DFT results

* rhombohedral InCu3O2 [No. 166], -0.8% biaxial strain in the (0001) plane: DFT-PBEsol strain normal to the (0001) plane 0.894 %
* body-centered cubic Au: DFT-PBE density of states within about 0.2 eV of the Fermi level 0.294 states/eV per atom, mean Fermi velocity 13.67 10⁵ m/s, elastic constant C11 128.6 GPa, elastic constant C12 138.1 GPa, elastic constant C44 54.41 GPa
* cubic K2TeI6 [No. 225]: HSE06@PBE theoretical smallest direct gap 2.183 eV
* monoclinic GeSi2O6 [No. 5], +3% uniaxial strain along [100], other dimensions held: rigid-ion Morse (force field) (remark: without LO-TO splitting) highest zone-center phonon frequency 1047 cm-1
* orthorhombic Zr2VCo3Si3 [No. 38]: DFT-PBE formation energy -0.7 eV/atom
* sulvanite-type Cu3TaTe4: DFT-PBEsol volume 25 Å³/atom
* rhombohedral Na2NbNO6 [No. 155], at 7.5 GPa: SevenNet-l3i5 (machine-learned potential) volume 12 Å³/atom
* hexagonal TiO2 [No. 180]: DFT-PBEsol volume 20 Å³/atom; vs lab value: TiO2 (P42/mnm): volume = 10.41 Å³/atom (diffraction)
* thortveitite (Sc2Si2O7) [C2/m], -3% biaxial strain in the (001) plane, other dimensions held: DFT-PBEsol energy relative to the unstrained cell 26.50 meV/atom, mean in-plane stress, positive in tension -12.49 GPa
* cubic MgO [No. 223]: GW (G0W0 from PBE) theoretical smallest direct gap 5.326 eV; vs lab value: MgO (Fm-3m): band gap = 7.7 eV (approximate)
* orthorhombic Ge2ZrSiO6 [No. 25]: r²SCANh theoretical band gap 2.7 eV
* hexagonal Ga2AuBi3 [No. 191]: DFT-PBE volume 27 Å³/atom